Computed values

formula & space group & case & theory & remark & result & experiment \\
\hline
Ti$_2$S$_3$Se & - & ultrathin sheet, uniaxially strained by +1% along a shortest lattice vector & DFT-r2SCAN & - & VBM depth below vacuum 6.5 eV & - \\
GeSi2C2Sn & P3m1 & - & rev-vdW-DF2 & - & average volume per atom 15 Å^3/atom & - \\
ZrSn$_4$S$_{10}$ & P$\bar{3}$m1 & +0.8% (0001) biaxial strain & PBE+D3(BJ) & - & average volume per atom 23 Å^3/atom & - \\
L12 PdPt$_3$ & - & +1.2% [110]/[001] shear strain & DFT-r2SCAN & doubtful & ⟨v$_F$⟩ 2.895 10⁵ m/s & - \\
Mg$_2$CdZnO$_4$ & P4/mmm & - & PBE+D3(BJ) & - & formation enthalpy -1.9 eV per atom & - \\
Sn$_2$GeTe$_3$ & P$\bar{3}$m1 & - & HSE06@PBE & - & calculated energy gap 0.4 eV & - \\
YScFe$_4$ & F$\bar{4}$3m & -1.5% (001) biaxial strain & DFT-r2SCAN & - & electronic density of states near the Fermi level (within about 0.2 eV) 0.741 states/eV per atom; near-E$_F$ spin polarization -15.21 %; highest spin moment of any atom 2.311 μB & - \\
La$_2$TiO$_5$ & Pnma & +2% (001) biaxial strain & PET-MAD-S 1.6 (machine-learned potential) & - & average volume per atom 16 Å^3/atom & unstrained La2TiO5 (Pnma): volume 15.46 Å³/atom (293 K, diffraction) \\
SiGe & Cm & under an applied pressure of 0.5 GPa & DFT-PBE & - & average volume per atom 22 Å^3/atom & - \\
EuTiO$_3$ & Pm$\bar{3}$m & [110] axis strained uniaxially by +1% & DFT-PBE & - & average volume per atom 12 Å^3/atom & unstrained EuTiO3 (Pm-3m): volume 11.91 Å³/atom (diffraction) \\
ZrGeSiO$_6$ & P2 & - & DFT-PBE & - & formation enthalpy -2.4 eV per atom & - \\
GeIn2S2Te2 & R3m & - & rVV10 & - & formation enthalpy -0.2 eV per atom & - \\
ZnTeO$_4$ & F$\bar{4}$3m & - & DFT-PBEsol & - & electron band mass 0.28 m_e & - \\
RbBr & Pm$\bar{3}$m & - & HSE06@PBE & - & calculated direct band gap 5.816 eV & RbBr (rocksalt, Fm-3m): band gap 7.4 eV \\
Pt$_3$CoSi$_4$ & P2$_1$/m & +2% (010) biaxial strain & DFT-PBEsol & - & longest Si–neighbour distance in the first coordination sphere 3.097 Å; out-of-plane strain normal to (010) -2.332 % & - \\
SmRhIn$_5$ & P4/mmm & - & LAK & - & electronic density of states near the Fermi level (within about 0.2 eV) 0.768 states/eV per atom; near-E$_F$ spin polarization 61.81 %; highest spin moment of any atom 5.284 μB & - \\
W4Te3S5 & - & sheet, +1.5% biaxial strain in its plane & WC & doubtful & work function 5.1 eV & - \\
Bi$_3$AsO$_7$ & P$\bar{1}$ & +1% (001) biaxial strain & DFT (LDA) & doubtful & hole conductivity effective mass (directional harmonic mean) 1.892 m_e & - \\
SrTiZn$_6$Ge$_3$ & P$\bar{6}$ & - & DFT-PBE & - & calculated energy gap 0.0 eV & - \\
Cd$_5$ZnS$_5$Se & P31m & - & PBEsol+D3 & - & calculated energy gap 1.3 eV & - \\
Ba2LuSbO6 & Fm-3m & - & DFT-PBEsol & - & nearest-neighbor distance averaged over all atoms 2.206 Å; cell parameter a 8.326 Å; average Lu-site bond length (6 nearest neighbors) 2.162 Å & - \\
SiGeO$_4$ & Cmmm & -2.25% biaxial (001) strain at constant perpendicular cell length & DFT-PBEsol & without LO-TO splitting & ω$_{max}$(Γ) 935 cm⁻¹ & - \\
RbGdMo$_2$O$_8$ & C2/c & - & PBE+U & - & calculated gap between occupied and unoccupied bands at the sampled k-points (may overestimate the band gap, reported as 0 below 0.1 eV) 3.47 eV & - \\
hcp Al & P63/mmc & -1% biaxial strain in the (0001) plane & rVV10 & doubtful & E(ε) − E(0) 0.793 meV per atom & - \\